| crystal | space group | system | theory | remark | average volume per atom [Å³ per atom] | experiment |
|---|---|---|---|---|---|---|
| InNi3 | P63/mmc, No. 194 | - | HSE | doubtful | 13 | - |
| Sn2IrRhBa | I-4m2, No. 119 | - | PET-OMAD-S (machine-learned potential) | - | 23 | - |
| K4AuCuAsP | Cm | at 3 GPa | HSE | - | 26 | - |
| Al2B5N4P3 | R3m, No. 160 | - | r2SCAN+rVV10 | - | 10 | - |
| ordered Ga2.5Al0.5BN4 | P3m1, No. 156 | at 3 GPa | GGA-PBEsol | - | 10 | - |
| C5H4N2O3Se2 | P-1, No. 2 | - | r2SCAN+D3(BJ) | - | 12 | - |
| CuSc2Hf | P4/mmm, No. 123 | - | WC | - | 19 | - |
| ScIn3AlN5 | Imm2 | - | r²SCAN | - | 14 | - |
| Sb2Se2Te | R3m, No. 160 | - | DFT-LDA | - | 28 | volume = 28.79 Å³/atom (diffraction) |
| Co4FeTi | F-43m, No. 216 | - | MACE-MPA-0 (machine-learned potential) | - | 12 | - |
| Ti3Fe4Ga | P4/mmm | - | r²SCAN | - | 12 | - |
| AgPt6Fe | I4/mmm, No. 139 | - | EAM (force field) | - | 14 | - |
| Pt4VSi5 | P3m1, No. 156 | +2.4% biaxial strain in the (0001) plane | r2SCAN+SOC | - | 17 | - |
| YGe3 | Cmcm, No. 63 | - | SevenNet-l3i5 (machine-learned potential) | - | 21 | - |
| LiNbO3-type magnesium titanate | R3c, No. 161 | +0.75% uniaxial strain along [1-100] | rigid-ion Morse (force field) | - | 10 | unstrained MgTiO3 (R-3): volume = 10.25 Å³/atom (diffraction) |
| Rb2GeBr2I2 | I4/mmm | -1% biaxial strain in the (001) plane | r²SCAN | - | 39 | - |